Simulation summary

Compound  Space group  System  Functional  Remark  Result  expt.
monoclinic CuMnGaSe₃  Cc, No. 9  temperature: 300  Boltzmann equation in r2SCAN  without scattering by spins  directionally averaged lattice contribution to the thermal conductivity at 300 K (DFT, r2SCAN) 4.6 W m⁻¹ K⁻¹; lowest directional κL at 300 K (r2SCAN, phonon BTE) 4.32 W m⁻¹ K⁻¹; r2SCAN Boltzmann-transport lattice thermal conductivity anisotropy (highest/lowest direction) at 300 K 1.15  -
hexagonal CaCe₂N₃  P6₃/mmc, No. 194  -  r²SCAN  the magnetic order is undecided  site magnetic moment (max.) 0.41 Bohr magnetons; spontaneous magnetization 0.00 T; magnitude of the spin polarization at the Fermi level 0.00 %; FM stabilisation energy against the most favourable competing order 0.0 meV per magnetic atom  -
orthorhombic Ag₂SnTe₂Se  Cmc2₁, No. 36  -  HSE06+D3  -  calculated minimum direct band gap 0.66 eV; density ρ 6.17 g cm⁻³; signed distance to the hull of all other phases (positive above) 90 meV/atom  -
BeAl2SiN4  I-42m  -  HSE06  -  volume 9.4 Å³/atom  -
ZrSiO4  I41/amd  -  HSE06, of the electrons alone, at long wavelengths  -  optical birefringence 0.057; n 1.918  size of the birefringence 0.055 (zircon, single crystal, visible), refractive index 1.9 (zircon, 273 K, average for white light)
hexagonal tantalum ditelluride  P6₃/mmc, No. 194  -  LDA  -  volume 25.4 Å³/atom  TaTe2 (C2/m): volume 26.32 Å³/atom (diffraction)
(001) monoclinic Ti₃NbC surface  C2/m, No. 12  -  r²SCAN  -  surface formation energy 2.23 J/m2  -
Ti8C3N4  C2/m  -  r2SCAN, for the best-conducting or the mean polarisation  above a zero of ε1 at 2.30 eV that is too damped to count  lowest plasmon energy for the most conductive or the average polarisation 12.41 eV  -
orthorhombic Sc₂HfS₄  Cmmm, No. 65  -  linear response in PBEsol  -  electron-phonon interaction constant λ 0.52  -
monoclinic ordered Na₁.₅Li₀.₅ThS₃  C2/m, No. 12  -  HSE06  -  calculated VBM–CBM gap 3.78 eV  -
(210) orthorhombic La₂HfO₅ surface  Pnma, No. 62  -  r²SCAN  -  surface formation energy 0.84 J/m2  -
walstromite (BaCa₂Si₃O₉)  -  -  r2SCAN+rVV10  -  volume 13.1 Å³/atom  volume 13.27 Å³/atom (diffraction)